r²SCAN run on tetragonal BaAg2F4 (space group I41/a) finished: volume = 17.6 Å³/atom
r²SCAN run on BaAu12Ga6 (space group R-3m) finished: volume = 19.4 Å³/atom
r2SCAN+U run on triclinic Mn5Si4O14 (space group P-1) finished: volume = 12.7 Å³/atom
r2SCAN+U+rVV10 run on trigonal RbBiMnCl6 (space group P-31c) finished: volume = 31.5 Å³/atom
r²SCAN run on tetragonal ScRhIrSi2 (space group I-4m2) finished: volume = 15.5 Å³/atom
r2SCAN+rVV10 run on trigonal Bi2Sn2Te2S3 (space group P-3m1) finished: volume = 28.4 Å³/atom
r2SCAN+rVV10 run on Cs2HgZn2Se4 (space group C2/m) finished: volume = 29.0 Å³/atom
r²SCAN run on PdCuAl2 (space group Fm-3m) finished: volume = 13.6 Å³/atom
r²SCAN run on orthorhombic BaCaCuF6 (space group Imma) finished: volume = 14.7 Å³/atom
r2SCAN+rVV10 run on KCuBr2F (space group P21/m) finished: volume = 22.8 Å³/atom
r²SCAN run on tetragonal Sc2MgGa2 (space group P4/mbm) finished: volume = 19.9 Å³/atom; vs measured: volume 20.07 Å³/atom (293 K, diffraction)
r2SCAN+U run on rhombohedral Ba3Fe(BO3)3 (space group R-3) finished: volume = 13.3 Å³/atom
r²SCAN run on trigonal LiInAs (space group P-3m1) finished: volume = 22.9 Å³/atom
r²SCAN run on Li2PaCoH8 (space group P2/m) finished: volume = 8.0 Å³/atom
r²SCAN run on Sc3MnGa3Si2 (space group P-62m) finished: volume = 16.8 Å³/atom
r²SCAN run on orthorhombic Sc6Mn2Zn (space group Immm) finished: volume = 21.0 Å³/atom